[PBEsol] InAlO3 (No. 12) (remark: doubtful: it includes the strain energy of another functional's geometry): heat of formation = -2.28 eV per atom
[PET-OMAD-S (machine-learned potential)] Ti2HfCN2 (P3m1): B_0 = 250 GPa
[HSE06@PBE] KNaF2 (R-3m): computed min. direct gap = 8.349 eV
[r²SCAN] SiO2 (C2/c): V/N = 14.5 Å^3/atom; vs measured: SiO2 (P3221): volume = 12.58 Å³/atom (298 K, diffraction)
[PBE] Hf2ZrNbO8 (No. 25), ε_[100] = +0.75%, uniaxial (remark: doubtful): N(E) within ~0.4 eV of E_F = 0.259 states/eV per atom
[r²SCAN] Mo2GaC MAX phase: N(E) within ~0.2 eV of E_F = 0.531 states/eV per atom
[PBEsol] SnGeSi2O8 (No. 35): V/N = 9.3 Å^3/atom
[SevenNet-0 (machine-learned potential)] NaLiHg (No. 187), lattice fixed to that of NaAuHg: elastic constant C44 = 5.71 GPa, Poisson's ratio ν_H in the Hill approximation = 0.307, aggregate compressional wave velocity V_P = 2.161 km/s, isotropic aggregate V_S = 1.140 km/s, θ_D^el = 133.0 K
[r²SCAN] LiMnZrF7 (No. 63): highest spin magnetic moment among all atomic sites = 4.640 μB
[LDA (VWN)] MoReS4, sheet, +3% biaxial strain in its plane: computed E_g = 0.00 eV
[PBEsol] BaCaZr2O6 (No. 225): Poisson's ratio ν_H in the Hill approximation = 0.262, aggregate compressional wave velocity V_P = 7.382 km/s, isotropic aggregate V_S = 4.195 km/s, θ_D^el = 573.0 K
[PET-OMat-S (machine-learned potential)] K2As2SnS6 (No. 147), under uniaxial strain of +1.5% in the [11-20] direction, other dimensions fixed: strain energy E_s = 1.235 meV atom⁻¹, longitudinal stress in uniaxial tension (+) or compression (−) = 0.973 GPa
[r²SCAN] W2CuAl5 (No. 123): a-axis lattice constant = 3.760 Å, c = 8.179 Å, density = 8.130 g/cc, ⟨d_NN⟩ = 2.659 Å, minimum first-shell distance around Cu = 2.659 Å, d_max from Cu to its first coordination shell = 2.713 Å
[PBEsol] half-Heusler IrMnSb (No. 216), ε_[001] = -1.2%, uniaxial: V/N = 18.2 Å^3/atom
[r²SCAN] HfVO4 (Pc), -1% biaxial strain in the (001) plane: V/N = 10.4 Å^3/atom
[PBE+U] Tl2NiSi2O6 (No. 43): magnetic moment per atom = 0.18 μ_B/atom
[PBEsol] Ta3V3GaGe (No. 146), at p = 10 GPa: N(E) within ~0.2 eV of E_F = 1.470 states/eV per atom
[PBEsol] PtCu2Al6 (No. 164): V/N = 16.2 Å^3/atom
[r²SCAN] SrAl2PbO6 (P4/mmm): density = 6.881 g/cc, ⟨d_NN⟩ = 2.034 Å, a-axis lattice constant = 3.788 Å, c = 7.479 Å, average distance from the Pb site to its 12 nearest neighbors = 2.632 Å
[GFN1-xTB (tight binding)] In3P2As (No. 9), ε_[001] = +1%, uniaxial: V/N = 27.1 Å^3/atom
[RPBE] Co4HfTiSi4 (No. 65): computed E_g = 0.00 eV
[PBE+D3(BJ)] ordered AlP0.5As0.5 (No. 160), (0001)-plane biaxial strain: +1.5%: strain energy E_s = 5.129 meV atom⁻¹, average in-plane stress (tensile positive) = 2.531 GPa
[rev-vdW-DF2] Ge2SbGaTe5 (No. 156), (0001)-plane biaxial strain: -4.5%: V/N = 27.1 Å^3/atom
[PBE] BaHfInSi2 (No. 65), at p = 0.5 GPa: V/N = 24.3 Å^3/atom
[PET-OMat-S (machine-learned potential)] antiperovskite Fe3GaC: B_0 = 200 GPa
[r²SCAN] Sn2Si (No. 74), ε_[010] = +0.5%, uniaxial: V/N = 29.7 Å^3/atom
[PBE] Ti3Se5S, sheet, +1.5% biaxial strain in its plane: ⟨d_NN⟩ = 2.511 Å, out-of-plane distance between the outermost atoms = 3.078 Å, minimum first-shell distance around Ti = 2.428 Å, d_max from Ti to its first coordination shell = 2.592 Å
[PBE] CsLiSO (P3m1): computed min. direct gap = 1.008 eV
[PBEsol] Pb2TeSeO6 (No. 6), ε_[010] = -3%, uniaxial (remark: doubtful): d_max from O to its first coordination shell = 1.897 Å
[PET-OMat-S (machine-learned potential)] ZrWO5 (No. 107) (remark: without LO-TO splitting): highest phonon wavenumber at q = 0 (without LO–TO splitting) = 977 cm^-1
[PET-OMAD-S (machine-learned potential)] B4AsSb3 (Amm2): V/N = 16.7 Å^3/atom
[PET-OMat-S (machine-learned potential)] NbWCrSi6 (No. 107): B_0 = 188 GPa